Simulation summary

formula, space group, system, theory, remark, result, experiment
tetragonal CsRbCd₂Sb₂, "P4mm, tetragonal", -, EV93, -, density of states within about 0.4 eV of the Fermi level 0.120 states/eV per atom, -
Ni2ZrTi, Pm, 3 + 3 superlattice, DFT (PBEsol), -, energy of formation -0.41 eV/atom, -
Na2SrSeS, P-3m1, 2 + 2 superlattice, hybrid DFT (HSE06), -, mean electron mass 0.26 m_e, -
Ni4In3Sn3, P2/m, 1 + 1 superlattice, DFT (r2SCAN), -, density 8.693 g/cm³; mean distance to the nearest neighbour 2.641 Å; lattice constant a 5.275 Å; lattice constant b 4.415 Å; lattice constant c 7.671 Å; β of the conventional cell 90.07 °, -
RbBaP, F-43m, -, DFT (PBEsol), -, mean electron mass 0.25 m_e, -
trigonal BaPb₂, "P3̄m1, trigonal", -, DFT (PBEsol), -, energy of formation -0.51 eV/atom, -
monoclinic ZnMoO₄, "P2/c, monoclinic", -, hybrid DFT (HSE06), -, calculated band gap 3.53 eV, band gap = 3.22 eV (wolframite)
Sc4Mn2Fe2Si3Ge, Pm, 2 + 2 superlattice, BEEF-vdW, doubtful: it includes the strain energy of another functional's geometry, energy of formation -0.57 eV/atom, -
tetragonal TiCu₂Al, "P4/mmm, tetragonal", -, MACE-MPA-0 (machine-learned potential), doubtful: it relaxed to a cell whose proportions differ from the given one's by over 8%, volume 13.7 Å³/atom, TiCu2Al (Fm-3m): volume = 13.66 Å³/atom (diffraction)
A15 V₃Pd, "Pm3̄n, cubic", -, GAM, -, volume 14.1 Å³/atom, volume = 14.07 Å³/atom (diffraction)
tetragonal La₂ZrTiSi₂, "P4̄m2, tetragonal", -, DFT (PBEsol), -, volume 22.8 Å³/atom, -
KNbO3, Pm-3m, -, r²SCAN+rVV10, -, calculated band gap 1.95 eV, -
trigonal Y₃PTe₂, "P3̄m1, trigonal", -, DFT (PBEsol), -, energy of formation -1.53 eV/atom, -
tetragonal Fe₄RbKSe₄, "P4/nmm, tetragonal", 2/2 SL, DFT (r2SCAN), -, density of states within about 0.4 eV of the Fermi level 0.607 states/eV per atom; spin polarisation near the Fermi level -43.80 %; largest spin moment on one atom 3.095 μB, -
orthorhombic Li₂MnBr₂Cl₂, "Cmmm, orthorhombic", 1/1 SL, PBEsol+DMFT, -, calculated band gap 5.11 eV, -
tetragonal TaOF₂, "P4/mmm, tetragonal", -, hybrid DFT (HSE06), -, calculated band gap 0.00 eV, -
ZrNb2Cd, P42/mmc, -, rVV10, doubtful: it includes the strain energy of another functional's geometry, energy of formation 0.15 eV/atom, -
tetragonal Sr₄SbBiO, "I4mm, tetragonal", -, MACE-MPA-0 (machine-learned potential), -, volume 31.5 Å³/atom, -
trigonal Ag₄PtAu, "P3̄m1, trigonal", 4/4 SL, DFT (PBEsol), -, energy of formation -0.03 eV/atom, -
orthorhombic W₄BC, "Pca2₁, orthorhombic", 2/2 SL, DFT (r2SCAN), -, density of states within about 0.4 eV of the Fermi level 0.430 states/eV per atom, -
orthorhombic HfSnPb, "Amm2, orthorhombic", 1/1 SL, DFT (r2SCAN), -, mean distance from Pb to its 12 nearest neighbours 3.269 Å, -
tetragonal Co₂Ag, "I4/mmm, tetragonal", -, WC, -, volume 12.7 Å³/atom, -
L12 MnNi₃, "Pm3̄m, cubic", -, WC, -, net moment 1.13 μB/atom, "saturation moment per atom = 1.1 μB (Cu3Au(L1_2) type, ordered, extrapolated to 0 K, highest reported value)"
cubic ordered Mo₃Mg₀.₅Cd₀.₅, "Pm3̄, cubic", 1/1 SL, PET-OMat-S (machine-learned potential), -, shear modulus (Hill average) 27.93 GPa; Young's modulus (Hill average) 79.67 GPa; highest zone-centre vibration of the computed cell 344.7 cm⁻¹; Poisson's ratio (Hill average) 0.426; longitudinal speed of sound in a polycrystal 4.887 km/s; transverse speed of sound in a polycrystal 1.754 km/s, -
tetragonal CoInSn, "P4/nbm, tetragonal", 2/2 SL, DFT (PBEsol), -, volume 17.9 Å³/atom, -
cubic TiTaNbCo, "F4̄3m, cubic", -, r²SCAN+rVV10, -, volume 15.1 Å³/atom, -
rhombohedral CoPdMnNi, "R3̄m, rhombohedral", 4/4 SL, DFT (PBEsol), -, volume 11.6 Å³/atom, -
tetragonal MnCoRu₄Sb₂, "P4/mmm, tetragonal", 2/2 SL, PET-OMat-S (machine-learned potential), not the ground state, volume 15.0 Å³/atom, -
orthorhombic Ru₂Ge, "Pnma, orthorhombic", -, DFT (PBEsol), -, bulk modulus 262 GPa, -
cubic HfAuIn, "F4̄3m, cubic", -, DFT (PBEsol), -, energy of formation -0.45 eV/atom, -
Cu2C2N2SeS, Pm, 1 + 1 superlattice, revTPSS, -, calculated band gap 2.15 eV, -
monoclinic MgCdC₃, "P2/m, monoclinic", 1/1 SL, WC, doubtful: it includes the strain energy of another functional's geometry, energy of formation 0.62 eV/atom, -